ordered ScIn0.5Ga0.5O3 (space group P-3m1) / SevenNet-l3i5 (machine-learned potential) / frequency of the lowest Γ-point optical mode (negative values denote imaginary frequencies) 59.59 cm^-1
ordered AlAs0.5Sb0.5 (space group C222) / HSE06@PBE / computed E_g^dir 1.718 eV
Hg6SeTe5 (space group P3m1) / MACE-MPA-0 (machine-learned potential) / atomic volume 36.1 Å³/atom
bismuth trichloride (BiCl3), 2D sheet / PBEsol / cell length a 6.985 Å / mean nearest-neighbour (NN) spacing 2.720 Å / thickness t measured between outermost atomic centres 3.112 Å
HfTiS4 (space group P-3m1), -2% biaxial strain in the (0001) plane / PBE+D3(BJ) / atomic volume 19.3 Å³/atom
Mg2PtAg (space group P4/mmm), +3.6% shear strain between [100] and [001] / PBEsol / electronic density of states near the Fermi level (within about 0.2 eV) 0.331 states/eV per atom / Fermi velocity averaged over the Fermi surface 7.918 10⁵ m/s / shear stress component 2.565 GPa
NiCu2Zn (space group P4/mmm), -0.8% uniaxial strain along [110] / LDA / electronic density of states near the Fermi level (within about 0.2 eV) 0.261 states/eV per atom / Fermi velocity averaged over the Fermi surface 6.593 10⁵ m/s / E(ε) − E(0) 0.538 meV/atom / uniaxial stress (tension positive) -1.962 GPa
antimony tritelluride (Sb2Te3) (space group R-3m), +2% biaxial strain in the (0001) plane, other dimensions held / PBE+D3(BJ) (remark: without LO-TO splitting) / highest phonon wavenumber at q = 0 (without LO–TO splitting) 161 cm^-1; vs lab value: unstrained Sb2Te3 (rhombohedral, R-3m): highest zone-centre phonon = 165 cm⁻¹ (Raman spectroscopy)
Al2NP (space group R3m) / PBEsol / cell length a 3.446 Å / cell length c 17.44 Å / ρ 2.749 g/cm^3 / mean nearest-neighbour (NN) spacing 2.027 Å / shortest N–neighbor distance in the first coordination shell 1.901 Å / longest N–neighbour distance in the first coordination sphere 2.054 Å
zinc(II) sulfide (ZnS) (space group P63/mmc) / LDA / atomic volume 15.6 Å³/atom; vs lab value: ZnS (P63mc): volume = 19.81 Å³/atom (diffraction)
Y3Si6N11 (space group P4bm), +1% biaxial strain in the (001) plane / MACE-MPA-0 (machine-learned potential) / atomic volume 12.3 Å³/atom
cadmium(II) oxide (CdO), 2D sheet / revPBE / CBM depth below vacuum 3.60 eV